{"formula": "trigonal Al3PAs2", "sg": "P3m1", "case": "(11-20)-oriented surface, 4.0-Å-thick slab", "xc": "HSE03", "calculated E_g^dir [eV]": 2.747}
{"formula": "cuprite (cuprous oxide)", "xc": "PBE+U", "polycrystalline shear modulus in the Voigt-Reuss-Hill approximation [GPa]": 2.81, "VRH Young's modulus [GPa]": 8.34, "C11 [GPa]": 103.4, "C12 [GPa]": 98.00, "C44 [GPa]": 2.89, "Poisson's ratio from the Hill-averaged bulk and shear moduli": 0.486, "lab value": "shear modulus 10.35 GPa (Cu2O type, Hill average from single-crystal elastic constants, ultrasonic pulse), Young's modulus 30.12 GPa, C11 116.5 GPa (pulse-echo), C12 105 GPa (cuprite, simple cubic, quoted earlier experiment), C44 12.1 GPa (pulse-echo), Poisson's ratio 0.454 (single crystal, ultrasonic)"}
{"formula": "Rb2SbCl6", "case": "(111) film, thickness ≈ 12 Å, Cs substituted for the outermost Rb", "xc": "DFT (PBEsol)", "⟨d_NN⟩ [Å]": 2.744, "thickness d from the bottommost to the topmost atom [Å]": 8.698, "shortest interatomic distance between a substituted site and the remainder of the film [Å]": 3.527}
{"formula": "α-tin monosulfide", "sg": "Pnma", "case": "(110)-oriented surface, 3.8-Å-thick slab", "xc": "DFT-LDA", "E_vac − E_CBM [eV]": 4.55, "lab value": "SnS (Pnma): electron affinity 3.65 eV (single crystal, 300 K, XPS and IPES)"}
{"formula": "orthorhombic Mo2Ta", "sg": "Fmmm", "case": "(110)-oriented surface, 5.3-Å-thick slab", "xc": "DFT (PBE)", "density of states within about 0.2 eV of the Fermi energy [states/eV per atom]": 1.109}
{"formula": "monoclinic Sn3SSe5", "sg": "Cm", "case": "sheet, 2-layer-thick film", "xc": "DFT-LDA", "orientationally averaged effective hole mass (harmonic average) [m_0]": 0.338}
{"formula": "tetragonal NiVHfSi2", "sg": "I-4m2", "case": "(100)-oriented surface, 3.7-Å-thick slab", "xc": "DFT (PBE)", "electron work function [eV]": 3.98}
{"formula": "hexagonal magnesium telluride", "sg": "P6422", "case": "(10-10)-oriented surface, 6.5-Å-thick slab", "xc": "HSE06@PBE", "E_vac − E_CBM [eV]": 3.09}
{"formula": "AlGa2N3", "sg": "Imm2", "xc": "PBE+D3(BJ)", "calculated energy gap [eV]": 2.47, "lab value": "AlGa2N3 (alloy, P63mc): band gap 4.09 eV (film, photoluminescence peak)"}
{"formula": "orthorhombic IrRuW2O8", "sg": "Cmm2", "case": "neutral V_O defect (site 1 of 4), 24-atom simulation cell, with respect to the elemental phases", "xc": "DFT (PBE)", "remark": "doubtful: it includes the strain energy of another functional's geometry", "defect formation energy [eV]": 3.28}
{"formula": "trigonal Co2Fe", "sg": "P-3m1", "case": "(11-20)-oriented surface, 3.7-Å-thick slab", "xc": "DFT (PBEsol)", "remark": "doubtful", "density of states within about 0.2 eV of the Fermi energy [states/eV per atom]": 1.168, "spin polarisation near the Fermi level [%]": -67.38}
{"formula": "2H-gallium arsenide", "case": "(10-10)-oriented surface, 10.3-Å-thick slab", "xc": "revPBE+D3(BJ)", "ionization potential [eV]": 4.76, "lab value": "GaAs (F-43m): ionisation energy 5.47 eV (vacuum-cleaved surface)"}
{"formula": "rhombohedral Bi3Pt2Sb", "sg": "R-3", "case": "Cd_Sb defect, site fraction 1/4", "xc": "DFT (PBEsol)", "unit-cell parameter a [Å]": 9.311, "cell parameter along the c axis [Å]": 11.82, "⟨d⟩ from the doped site to its 4 NNs [Å]": 2.855, "per-atom volume change ΔV/V_0 [%]": 0.270}
{"formula": "willemite-II silicon nitride", "case": "vanadium atom occupying a silicon lattice site, site fraction 1/12", "xc": "SCAN", "remark": "doubtful: it includes the strain energy of another functional's geometry", "ΔE_sub [eV]": 1.64}
{"formula": "Al3Zn", "sg": "Pm-3m", "case": "Cu substituting for Al, 1 in 24", "xc": "PET-OMat-S (machine-learned potential)", "ΔE_sub [eV]": -0.22}
{"formula": "orthorhombic calcium sulfate", "sg": "Pmn21", "case": "neutral V_Ca defect, periodic cell with 24 atoms", "xc": "DFT (PBEsol)", "calculated largest gap near E_F [eV]": 5.897, "calculated energy separation between the highest filled and lowest empty states [eV]": 0.000}
{"formula": "trigonal Al4TeSSe2", "sg": "P3m1", "xc": "MACE-MPA-0+D3(BJ) (machine-learned potential)", "atomic volume [Å3/atom]": 25.2}
{"formula": "W2MoSi6", "sg": "I4/mmm", "case": "(110) surface, 6.8 Å film", "xc": "r2SCAN meta-GGA", "electron work function [eV]": 4.28}
{"formula": "rhombohedral SnZn2GeO6", "sg": "R3", "case": "neutral V_Sn defect, periodic cell with 40 atoms", "xc": "DFT (PBE)", "calculated largest gap near E_F [eV]": 1.392, "calculated energy separation between the highest filled and lowest empty states [eV]": 0.000}
{"formula": "hexagonal close-packed rhodium", "case": "(0001)-oriented surface, 11.0-Å-thick slab", "xc": "revPBE", "electron work function [eV]": 4.89, "lab value": "Rh (Fm-3m): work function 4.98 eV (thermionic emission)"}
{"formula": "Al2NP", "sg": "P3m1", "xc": "BLYP", "B_0 [GPa]": 97}
{"formula": "wurtzite cadmium telluride", "case": "neutral O_i defect, 36-atom simulation cell, Te-rich chemical potentials", "xc": "SevenNet-0 (machine-learned potential)", "defect formation energy [eV]": -0.05}
{"formula": "orthorhombic strontium zirconate", "sg": "Pnma", "case": "(100)-oriented surface, 11.6-Å-thick slab", "xc": "optB88-vdW", "calculated E_g^dir [eV]": 3.585}
{"formula": "heazlewoodite (nickel subsulfide)", "case": "(10-11)-oriented surface, 12.2-Å-thick slab", "xc": "r2SCAN meta-GGA", "remark": "doubtful: it includes the strain energy of another functional's geometry", "specific surface energy [J m-2]": 0.82}
{"formula": "cubic tungsten trisulfide", "sg": "Pm-3m", "case": "Mo_W defect, site fraction 1/8", "xc": "DFT (PBEsol)", "ΔE_sub [eV]": 0.11}
{"formula": "hexagonal CuCo", "sg": "P-6m2", "case": "(11-20)-oriented surface, 7.4-Å-thick slab", "xc": "MEAM (force field)", "specific surface energy [J m-2]": 1.69}
{"formula": "tetragonal lithium nitride hydride", "sg": "I41/a", "case": "(001)-oriented surface, 4.9-Å-thick slab", "xc": "WC", "remark": "doubtful: it includes the strain energy of another functional's geometry", "specific surface energy [J m-2]": 0.83}
{"formula": "trigonal PdNi", "sg": "P-3m1", "case": "(10-10)-oriented surface, 7.0-Å-thick slab", "xc": "DFT (PBE)", "density of states within about 0.2 eV of the Fermi energy [states/eV per atom]": 1.702, "spin polarisation near the Fermi level [%]": -70.81, "largest atomic spin magnetic moment [μ_B]": 0.831}
{"formula": "tetragonal ZnMg3Se2S2", "sg": "P4/mmm", "xc": "PBE+D3", "B_0 [GPa]": 73}
{"formula": "pyrite palladium diselenide", "case": "(001)-oriented surface, 9.3-Å-thick slab", "xc": "WC", "remark": "doubtful: it includes the strain energy of another functional's geometry", "specific surface energy [J m-2]": 0.38}
{"formula": "rhombohedral ZnK4P2", "sg": "R-3m", "xc": "HSE06@PBE", "calculated E_g^dir [eV]": 1.764}
{"formula": "orthorhombic ordered InSe0.5S0.5", "sg": "Pmn21", "xc": "DFT (PBEsol)", "transverse acoustic velocity v_T in polycrystalline form [km/s]": 1.849, "Debye temperature from elastic constants [K]": 210.8}